In the lab, TaC (Fm-3m) shows a plasma energy of 7.9 eV (fit to optical phase data). According to PBE, rock-salt tantalum monocarbide (space group Fm3̄m) has an electronic density of states near the Fermi level (within about 0.2 eV) of 0.322 states/eV per atom, a mean magnitude of the group velocity on the Fermi surface of 9.435 10⁵ m/s, a direction-averaged ωp of 8.318 eV and a ρ0λ averaged over transport directions of 6.931 10⁻¹⁶ Ω m². According to mBJ, antifluorite dipotassium selenide (2 GPa) has a calculated smallest direct gap of 4.919 eV. According to r²SCAN, AuCu3-type LaPd₃ (under biaxial strain of -2.4% in the (001) plane) has an electronic density of states near the Fermi level (within about 0.2 eV) of 0.228 states/eV per atom, a mean magnitude of the group velocity on the Fermi surface of 7.895 10⁵ m/s, a direction-averaged ωp of 4.657 eV, an intraband plasma energy for polarisation parallel to the basal plane of 4.617 eV, a Drude plasma frequency for light polarized along c of 4.735 eV and a ρ0λ averaged over transport directions of 18.74 10⁻¹⁶ Ω m². At the PET-OMAD-S (machine-learned potential) level, orthorhombic indium(III) nitride (InN) (space group Cmc2₁) shows a VRH shear modulus G of 48.51 GPa, a Young's modulus (Voigt–Reuss–Hill average) of 129.3 GPa, an elastic stiffness c11 of 198.3 GPa, an elastic stiffness c12 of 102.5 GPa, an elastic stiffness c13 of 86.64 GPa and an elastic stiffness c33 of 214.1 GPa. When unstrained AlN (2H, P63mc) is measured, the band gap is 6.2 eV (direct). At the HSE06 level, wurtzite AlN (space group P63mc) (+1% biaxial strain in the (0001) plane) shows a calculated E_gap of 5.3 eV. According to MACE-MPA-0 (machine-learned potential), tetragonal TiTaSi₂ (space group P4/mmm) has an elastic stiffness c44 of 39.92 GPa and a Poisson's ratio (Hill) of 0.248. At the PBEsol level, CaRu2As2 (space group I4/mmm) shows an elastic stiffness c33 of 148.7 GPa, an elastic stiffness c44 of 45.91 GPa, a Poisson's ratio (Hill) of 0.271, a vL (polycrystal) of 5.189 km s⁻¹, a transverse elastic wave velocity in the polycrystal of 2.909 km s⁻¹ and a θD from the mean sound velocity of 369.7 K. According to PBEsol, cubic Ta₃TiC₄ (space group Pm3̄m) has a room-temperature resistivity of 15 uOhm cm. At the PET-MAD-S 1.6 (machine-learned potential) level, Heusler LiPd2Ge (space group Fm-3m) shows a cell volume per atom of 14 A^3/atom. According to vdW-DF-C09, KLiTe (space group P4/nmm) (at 4 GPa) has a me* of 0.37 m0. At the PBE level, L1₁-ordered PtCu (10 GPa) shows a mean magnitude of the group velocity on the Fermi surface of 7.864 10⁵ m/s, a direction-averaged ωp of 7.292 eV, an intraband plasma energy for polarisation parallel to the basal plane of 8.156 eV, a ρ0λ averaged over transport directions of 7.892 10⁻¹⁶ Ω m², an in-plane ρλ product of 6.443 10⁻¹⁶ Ω m² and a c-axis resistivity–mean free path product of 14.35 10⁻¹⁶ Ω m². According to PW91, rock-salt barium monotelluride has a calculated smallest direct gap of 1.886 eV.